Computed values

| formula | space group | case | observed | functional | remark | result |
|---|---|---|---|---|---|---|
| orthorhombic Mn2SSe | C222 | [001]–[100] shear strain: +3.38% | - | GGA-PBE | doubtful: differences from other cells or methods may come from unequal k-meshes, smearings or other settings | maximum atom-resolved spin moment 3.893 μ_B |
| GaAlNP | P3m1 | at 6 GPa | - | PBEsol0 | doubtful: the run may have ended in a false, metastable or unconverged electronic or spin state | theoretical direct gap Eg,dir 0.822 eV |
| monoclinic Rb4Cs | C2/m | - | - | LDA | - | atomic volume 80.9 Å3/atom |
| SmMnP | Cmcm | - | - | GGA-PBE | - | a-axis lattice constant 4.050 angstrom; unit-cell parameter b 7.016 angstrom; c-axis length 16.25 angstrom |
| Ti2Sn2S7Se | P3m1 | +0.8% uniaxial strain along [1-100] | - | PBE+D3(BJ) | doubtful: the cells may differ in a second way, such as a distortion that only some of them made, so their differences needn't come from the stated change | strain energy 0.318 meV per atom; σ_uniaxial (tensile > 0) 0.813 GPa |
| Ga3AlN4 | Pm | -1% biaxial strain in the (001) plane | - | PET-OMat-S (machine-learned potential) | - | strain energy 2.798 meV per atom; mean biaxial stress (tension positive) -3.903 GPa |
| TaNb2CN2 | Imm2 | -2% biaxial strain in the (010) plane | - | GGA-PBE | - | atomic volume 10.7 Å3/atom |
| hexagonal Ni2Ge | P6_3/mmc | - | - | GGA-PBEsol | - | atomic volume 11.4 Å3/atom |
| cubic Ti2C | - | - | - | GGA-PBE | - | bulk modulus 141 GPa |
| rhombohedral Nb4TiC2N3 | R-3m | external pressure of 5 GPa | - | GGA-PBE | - | a-axis lattice constant 3.101 angstrom; c-axis length 38.18 angstrom; mass density 7.606 g/cm³; mean nearest-neighbor separation 2.187 angstrom; distance from nitrogen to the closest atom in its first coordination shell 2.194 angstrom; distance from N to its farthest first-shell neighbor 2.232 angstrom |
| YSc6InN8 | C2/m | at 9 GPa | - | GGA-PBE | - | a-axis lattice constant 10.13 angstrom; unit-cell parameter b 4.536 angstrom; c-axis length 9.020 angstrom; mass density 5.242 g/cm³; mean nearest-neighbor separation 2.219 angstrom; distance from scandium to the closest atom in its first coordination shell 2.177 angstrom |
| hcp Mg | - | biaxially strained by -1.6% in the (11-20) plane | - | vdW-DF-cx | - | electronic density of states near the Fermi level (within about 0.2 eV) 0.369 states/eV per atom; strain energy 3.519 meV per atom; mean biaxial stress (tension positive) -1.486 GPa |
| tetragonal CSi9 | I-4 | - | - | GFN1-xTB (tight binding) | - | bulk modulus 104 GPa |
| hexagonal ZrW3S8 | P-6m2 | - | - | GFN1-xTB (tight binding) | - | atomic volume 18.1 Å3/atom |
| cubic Li4Tl3NaS4 | P-43m | - | - | GGA-PBE | - | electron effective mass 0.51 mₑ |
| rock-salt NiO | - | biaxially strained by +0.8% in the (110) plane | unstrained NiO (rocksalt (cubic), antiferromagnetic, Fm-3m): ordered moment = 1.77 μB (for Ni) | LDA | not the ground state | electronic density of states near the Fermi level (within about 0.2 eV) 1.006 states/eV per atom; average vF 3.957 10⁵ m/s; maximum atom-resolved spin moment 0.000 μ_B |